Compound, Symmetry, Case, Theory, Remark, Result, observed
Al3ZnCo2, "P4/mmm, No. 123", "(110) face, 8.1-Å-thick slab", DFT (PBEsol), -, DOS near EF (about ±0.2 eV) 0.571 states/eV per atom; near-EF spin polarization -7.36 %; maximum local spin moment 0.134 μ_B, -
MgZr3Ir2NiAlGa, Pm, -, TM, -, DOS near EF (about ±0.4 eV) 0.598 states/eV per atom, -
CuThAsO, "P4/nmm, No. 129", "(100) face, 7.9-Å-thick slab", SG4, -, computed Eg 0.0 eV, -
Pb3Sn2STe4, "Imm2, No. 44", -, DFT (PBEsol), doubtful: the gap is so narrow that the bands may be inverted, average electron effective mass 0.32 m_0, -
Rh3HfGe2, "P63/mmc, No. 194", "Ta-on-Hf substitution (TaHf), 1/6 substitution", r2SCAN meta-GGA, -, unit-cell parameter a 4.238 angstrom; unit-cell parameter c 11.61 angstrom; average nearest-neighbor distance at the 14-coordinate dopant site 2.919 angstrom; atomic volume change ΔΩ/Ω0 -0.542 %, -
ordered BeZnS0.5Te1.5, "P-4m2, No. 115", "Cu-on-Be substitution (CuBe), 1/8 substitution", r2SCAN meta-GGA, -, substitution energy E_sub 1.0 eV, -
NiCo3, "Pmmn, No. 59", "(001) face, 12.8-Å-thick slab", r²SCAN+rVV10, -, DOS near EF (about ±0.2 eV) 0.678 states/eV per atom; near-EF spin polarization -66.01 %; maximum local spin moment 2.035 μ_B, -
Pb5CdS6, P-3m1, -, r2SCAN meta-GGA, -, hole effective mass mh* harmonically averaged over directions 0.229 m_0, -
ordered In1.5Al0.5NP, "Pmm2, No. 25", -, r2SCAN meta-GGA, -, unit-cell parameter a 3.692 angstrom; b 7.656 angstrom; unit-cell parameter c 5.290 angstrom, -
Pd2MgSr, "R-3m, No. 166", "(10-10) face, 7.8-Å-thick slab", DFT-LDA, -, computed Eg 0.0 eV, -
Mo6VTa9, "Cm, No. 8", two dopants in close proximity, HSE06 hybrid DFT, -, DOS near EF (about ±0.4 eV) 0.751 states/eV per atom, -
CoAuSn6, R-3, -, HSE06 hybrid DFT, -, DOS near EF (about ±0.2 eV) 0.397 states/eV per atom, -
ordered BeHg0.5Zn0.5Te2, "P3m1, No. 156", "Bi-on-Te substitution (BiTe) (next to 1 Be and 3 Zn), 1/16 substitution", r2SCAN meta-GGA, -, substitution energy E_sub 1.9 eV, -
SnO, "Pca21, No. 29", -, rVV10, -, cell volume per atom 20 Å³ per atom, SnO (P4/nmm): volume 17.46 Å³/atom (diffraction)
La2Co3RuGe4, P-4m2, "neutral Co vacancy (site 2 of 3), 30-atom cell, from the pure elements", MACE-MPA-0 (machine-learned potential), -, formation energy E_f 0.8 eV, -
Ag3Au3Mg2, "Immm, No. 71", -, r2SCAN meta-GGA, -, DOS near EF (about ±0.2 eV) 0.277 states/eV per atom, -